DFT results

Q: What does DFT (PBEsol) give for YSc₂AlN₄ (yttrium scandium aluminum nitride) (space group C2/m, monoclinic)?
A: The lowest optical-branch frequency at the BZ center (negative for an imaginary mode) is -68.21 cm⁻¹.

In experiments on unstrained Pb2O3 (P21/c), the volume is 15.28 Å³/atom (diffraction).
Q: What does DFT (PBEsol) give for Pb2O3 (space group P21/c) (+3.6% uniaxial strain along [100])?
A: The atomic volume is 15.6 Å3/atom.

Q: What does PET-OMat-S (machine-learned potential) give for the Ir-Co-Cu-Al compound IrCo₂CuAl₂ (space group P4̄m2, tetragonal)?
A: The atomic volume is 15.6 Å3/atom.

Q: What does PET-MAD-S 1.6+D3(BJ) (machine-learned potential) give for ordered AlSe₀.₅S₀.₅ (space group P6̄m2, hexagonal)?
A: The formation enthalpy is -0.93 eV per atom.

Task: estimate the DFT (PBEsol) result for In5GaPAs5 (space group Cm).
Answer: formation enthalpy -0.20 eV per atom

Q: What does DFT (PBE) give for In5GaAs6 (space group Pm) (-0.75% biaxial strain in the (010) plane)?
A: The unit-cell parameter a is 7.430 Å, the lattice parameter b is 4.344 Å, the c-axis lattice parameter is 10.50 Å, the theoretical density is 5.355 g/cm³, the average nearest-neighbor distance is 2.606 Å and the minimum distance from Ga to its nearest neighbors is 2.501 Å.

Q: What does DFT (PBE) give for PtMn (space group P4/mmm) (+3% shear strain between [100] and [001])?
A: The magnetic moment is 0.00 Bohr magnetons per atom.

Task: estimate the LAK result for C₂SiTi₃ MAX phase (remark: doubtful: it includes the strain energy of another functional's geometry).
Answer: formation enthalpy -0.85 eV per atom